Simulation summary

revPBE0 gives Pb2ZnSnS4 (Pmm2) (remark: doubtful) a calculated band gap of 0.90 eV.

r²SCANh predicts that trigonal ordered Sc0.5In2.5BN4 (P3m1) has a calculated band gap of 1.15 eV.

HISS predicts that orthorhombic FePtNi14 (Amm2) (-0.75% biaxial strain in the (100) plane) has a calculated band gap of 0.00 eV.

HSE06 gives Al2B4As3PSb2 (Cm) (+1.5% uniaxial strain along [010]) a calculated band gap of 1.04 eV.

SCAN gives orthorhombic Ta2Zn (Fmmm) (+2% uniaxial strain along [010], other dimensions held) a calculated band gap of 0.00 eV.

LDA predicts that triclinic C16H10ZnN4O2 (P-1) (at 4 GPa) has a calculated band gap of 2.26 eV.

LDA gives trigonal Ba2CaScTi2O9 (P-3m1) a calculated band gap of 0.00 eV.

RS-DDH gives C10H24P2O4 (C2/m) (-1% uniaxial strain along [001]) a calculated band gap of 6.83 eV.

r²SCAN+rVV10 gives PtSnSe3 (C2/m) a calculated band gap of 1.03 eV.

GW (G0W0@PBEsol) gives monoclinic Pb3Zn4S7 (Cm) a calculated band gap of 1.82 eV.

LDA gives ilmenite AgSbO3 (R-3) (remark: doubtful: it relaxed to a cell whose proportions differ from the given one's by over 8%) a calculated band gap of 0.00 eV. When it is measured, the optical gap is 2.5 eV (at room temperature, by spectroscopic ellipsometry, on a pressed pellet).

HSE06 gives rhombohedral Zr2Ti2Mo3N7 (R3m) a calculated band gap of 0.00 eV.

HSEsol predicts that rhombohedral magnesium thioindate (R-3m) has a calculated band gap of 1.98 eV.

evGW@r²SCAN predicts that tetragonal tripotassium hexafluoroaluminate (I4/m) (on the lattice of Rb3AlF6) has a calculated band gap of 11.33 eV.

HSE06 gives hexagonal Fe3SnS2 (P63/mmc) a calculated band gap of 0.00 eV.

HSE06 gives rhombohedral Sr2RuRhO6 (R-3) (remark: doubtful) a calculated band gap of 1.31 eV.

revM11 predicts that monoclinic ordered Mg0.5Zn0.25Hg0.25Te (Pm) has a calculated band gap of 5.96 eV.

r²SCAN+D4 predicts that C2H10N2O5 (P21212) (+2.4% biaxial strain in the (100) plane, other dimensions held) has a calculated band gap of 3.82 eV.

GAM gives AuCuBr6 (R-3) (remark: doubtful: the gap is so narrow that the bands may be crossed or inverted) a calculated band gap of 0.02 eV.

HSE06 predicts that hexagonal zinc monosulfide (P63mc) (at 5 GPa) has a calculated band gap of 3.61 eV. As measured, ZnS (phase not stated) at ambient pressure has a band gap of 3.66 eV (300 K, direct).

LDA gives rhombohedral CoPdO3 (R-3) a calculated band gap of 0.00 eV.

GW (G0W0@HSE06) predicts that monoclinic ordered AgCNTe0.75S0.25 (Pm) (+4.5% biaxial strain in the (001) plane, other dimensions held) has a calculated band gap of 3.33 eV.

GW (G0W0@r²SCAN) gives orthorhombic plumbous iodide (Pnma) a calculated band gap of 3.08 eV. In the lab, PbI2 (hexagonal, P-3m1) shows a band gap of 2.3 eV (300 K, direct).

HSE06 predicts that URhSi5 (P4/mmm) has a calculated band gap of 0.00 eV.

HSE06 gives trigonal Cs2LiCrH6 (P-3m1) a calculated band gap of 4.82 eV.

HSE12s gives orthorhombic uranous-uranic oxide (Cmmm) (started as C222) (remark: doubtful) a calculated band gap of 2.42 eV. In the lab, U3O8 (Amm2) shows a band gap of 1.89 eV (film, UV-vis spectroscopy).

PBEsol gives Ag2NiGeSe4 (I-4) (spins alternating (001) planes) a calculated band gap of 0.00 eV.

LDA predicts that hexagonal titanium(III) nitride (P-6m2) has a calculated band gap of 0.00 eV. In the lab, TiN (phase not stated) shows a band gap of 0 eV (metallic, no gap).

GW (G0W0@r²SCAN) gives orthorhombic Cs4AuH3 (Fmmm) (Fmmm order) a calculated band gap of 3.69 eV.

r2SCAN gives Ag4CdHgSn2S4Se4 (P1) (at 3 GPa) a calculated band gap of 0.56 eV.

PBEsol+DMFT predicts that V2Al5Fe (Cmmm) (at 10 GPa) has a calculated band gap of 0.00 eV.

MS0 predicts that hexagonal SrPdAl (P-62m) has a calculated band gap of 0.00 eV.